First-principles data

[LDA] orthorhombic germanium selenide, [001] axis strained uniaxially by -1.5% (remark: doubtful: the gap is so narrow that the bands may be crossed or inverted): computed bandgap energy = 0.1 eV [experimental value: unstrained GeSe (Pnma): band gap 1.13 eV (single crystal, room-temperature absorption)]
[RPBE] monoclinic Hf1 O6 Pb2 Ru1 (C2/m, monoclinic): computed bandgap energy = 0.0 eV
[GFN1-xTB (tight binding)] 21R-silicon carbide, under +6.75% shear between [0001] and [1-100]: computed bandgap energy = 2.0 eV [experimental value: unstrained SiC (21R, R3m): band gap 2.86 eV (4.2 K, indirect, exciton gap (exciton binding energy not added))]
[PBE+D3(BJ)] orthorhombic S8 V1 W3 (Pmm2, orthorhombic), +1.6% strain along [100], no Poisson relaxation: computed bandgap energy = 0.0 eV
[GW (G0W0@PBE)] tetragonal calcium hydride bromide (P4/nmm, tetragonal), +2% equibiaxial strain in (001), other strain components zero: computed bandgap energy = 6.1 eV
[HSE06+D4] rhombohedral Ca1 O2 Sr1 (R-3m, rhombohedral), [0001] axis strained uniaxially by +2.4%: computed bandgap energy = 4.9 eV
[GW (G0W0@PBE)] cubic BaTiO3 (Pm-3m), -4.5% biaxial strain in the (110) plane: computed bandgap energy = 2.8 eV [experimental value: unstrained BaTiO3 (Pm-3m): band gap 3.41 eV (thermal gap from high-temperature equilibrium conductivity (above 600 C), conductivity minimum vs PO2)]
[LDA] tetragonal N3 Ru4 (I4/mmm, tetragonal): computed bandgap energy = 0.0 eV
[HSE] S1 Te3 W2, 2D sheet: computed bandgap energy = 1.7 eV
[PBE+D3] orthorhombic As1 Br1 Pb1 Sr1 (Pmm2, orthorhombic), at 1.5 gigapascals (remark: doubtful: it relaxed to a cell whose proportions differ from the given one's by over 8%): computed bandgap energy = 0.4 eV
[r2SCANh] rhombohedral Al2 B2 N5 Sc1 (R3m, rhombohedral): computed bandgap energy = 3.5 eV
[LDA] spinel tin nitride (Fd-3m, cubic): computed bandgap energy = 0.2 eV [experimental value: band gap 1.6 eV (γ, spinel, direct, approximate)]